Simulation summary

[SCAN] intermetallic CoAgAl2 [Fm-3m], at a pressure of 5 GPa: near-Fermi-level density of states (DOS, window half-width ≈ 0.2 eV) = 0.552 states/eV per atom, average band velocity magnitude at EF = 5.363 10⁵ m/s
[LAK] Ge2MoSi4Ti2 [C222], biaxially strained by +1.5% in the (100) plane: near-Fermi-level density of states (DOS, window half-width ≈ 0.2 eV) = 0.295 states/eV per atom
[r2SCAN] BaAl2HfO6 (barium aluminum hafnium oxide) [R-3]: cell volume per atom = 14.3 Å³ per atom
[PBEsol] C2CdGe3 [P3m1]: near-Fermi-level density of states (DOS, window half-width ≈ 0.2 eV) = 0.290 states/eV per atom
[r²SCAN+rVV10] thortveitite-type manganese(II) pyrovanadate, biaxially strained by -0.8% in the (001) plane: maximum local spin moment = 4.107 μB; vs lab value: unstrained Mn2V2O7 (alpha, triclinic, P-1): ordered moment 5.19 μB (single crystal, for Mn, 4 K, single-crystal neutron diffraction refinement)
[vdW-DF2] LaY3Hf4O14 (lanthanum yttrium hafnium oxide) [R-3m], -1.5% (0001) biaxial strain, out-of-plane dimension fixed (remark: doubtful): direction-averaged hole mass mh (harmonic mean) = 0.801 m_0
[MS-PBEl] AlB2Fe2 MAB phase: cell volume per atom = 9.1 Å³ per atom; vs lab value: volume 9.28 Å³/atom (diffraction)
[OFR2] Al2AsP [Pmn21], +2.4% strain applied along the [010] axis: direction-averaged hole mass mh (harmonic mean) = 0.390 m_0
[HSE06] As4BeMgSi2 [I-4], biaxially strained by -3% in the (001) plane: calculated bandgap = 1.69 eV
[r2SCAN] ZrFe2Sn [Fm-3m]: elastic modulus C44 = 116.1 GPa, Poisson's ratio from the Hill-averaged bulk and shear moduli = 0.243, polycrystalline P-wave velocity = 6.167 km s⁻¹, speed of sound (shear waves, polycrystal) = 3.594 km s⁻¹, θD from the mean sound velocity = 482.4 K
[PBE0-1/3] Al2Cu4GaInS8 [Amm2], -1% strain applied along the [100] axis: calculated min. direct gap = 3.385 eV
[SevenNet-0 (machine-learned potential)] Hf3CrN4 [R-3m]: cell volume per atom = 10.9 Å³ per atom